First-principles data

Task: estimate the r²SCAN result for GaN (Fm-3m) (on the lattice of AlN) (remark: without LO-TO splitting).
Answer: top optical phonon 444 cm-1
In the lab, unstrained GaN (F-43m) shows a highest zone-centre phonon of 552 cm⁻¹.

Task: estimate the optB88-vdW result for NbC (P-6m2) (on the lattice of NbN).
Answer: density of states within about 0.2 eV of the Fermi level 0.740 states/eV per atom and mean Fermi velocity 4.024 10⁵ m/s

Q: What does PET-OMAD-S (machine-learned potential) give for Ag2InGaS4 (silver indium gallium sulfide) (I-4)?
A: The volume is 22.4 Å³/atom.

Q: What does MEAM (force field) give for 2H-aluminum nitride (uniaxial [0001] strain of +1%)?
A: The lowest optical phonon at the zone centre (negative if imaginary) is 187.2 cm⁻¹.

Q: What does GGA-PBEsol give for Cd2SSe (P-4m2) (under biaxial strain of +3% in the (001) plane)?
A: The lowest optical phonon at the zone centre (negative if imaginary) is 46.72 cm⁻¹.

Task: estimate the r²SCAN result for AuPb2Sn2 intermetallic (Ccc2) (under biaxial strain of -1% in the (001) plane).
Answer: density of states within about 0.2 eV of the Fermi level 0.468 states/eV per atom, energy relative to the unstrained cell 0.964 meV/atom and mean in-plane stress, positive in tension -0.658 GPa

Task: estimate the GGA-PBEsol result for Ca5CdO6 (calcium cadmium oxide) (Cm) (uniaxial [100] strain of +1.5%) (remark: doubtful).
Answer: hole mass (harmonic mean over directions) 2.106 m_e

Q: What does GGA-PBEsol give for Ni4GeSi3 (R3) (-3.6% biaxial strain in the (0001) plane)?
A: The density of states within about 0.2 eV of the Fermi level is 0.476 states/eV per atom.

Q: What does GGA-PBEsol give for In2GaP3 (indium gallium phosphide) (P3m1) ([0001] axis strained by +1.5%, remaining dimensions unchanged)?
A: The mean distance to the nearest neighbour is 2.460 Å, the shortest distance from P to its first shell of neighbours is 2.372 Å and the longest distance from P to its first shell of neighbours is 2.571 Å.

Q: What does optB86b-vdW give for Y5Pb3 intermetallic (P63/mcm) (under biaxial strain of +2% in the (10-10) plane)?
A: The density of states within about 0.4 eV of the Fermi level is 0.695 states/eV per atom.

Q: What does DFT-LDA give for wurtzite BP (P63mc)?
A: The elastic constant C13 is 30.25 GPa, the elastic constant C33 is 481.9 GPa, the elastic constant C44 is 137.8 GPa, the Poisson's ratio (Hill average) is 0.138, the Vickers hardness (empirical estimate) is 25.52 GPa and the longitudinal speed of sound in a polycrystal is 11.47 km/s.
In experiments on BP (F-43m), the Poisson's ratio is 0.19 and the Vickers hardness is 33 GPa (indentation).

Q: What does GGA-PBE give for NiPt intermetallic (P-3m1) (remark: doubtful: it includes the strain energy of another functional's geometry)?
A: The energy of formation is 0.06 eV/atom.
Experimentally, NiPt (P4/mmm) has a formation enthalpy of -19 kJ/mol (298 K, calorimetry).

Task: estimate the GGA-PBEsol result for calcite-type vanadium borate (under biaxial strain of +1.2% in the (0001) plane).
Answer: net moment 0.40 μB/atom
Experiment gives unstrained VBO3 (R-3c) a net moment of 0.362 μB/atom (from static magnetisation).

Q: What does HSE give for rutile-type zirconia (P42/mnm)?
A: The computed band gap is 5.21 eV.
In experiments on ZrO2 (phase not stated), the band gap is 5.8 eV (indirect).

Task: estimate the GGA-PBEsol result for Al8C3Si3 (Cm) (under biaxial strain of +2% in the (001) plane).
Answer: lattice constant a 19.55 Å, lattice constant b 3.548 Å, lattice constant c 6.134 Å, density 2.642 g/cm³, mean distance to the nearest neighbour 2.138 Å and shortest distance from Si to its first shell of neighbours 2.452 Å

Task: estimate the PBE0@PBE result for a two-dimensional crystal of SnPtS4 (tin platinum sulfide).
Answer: computed smallest direct gap 3.249 eV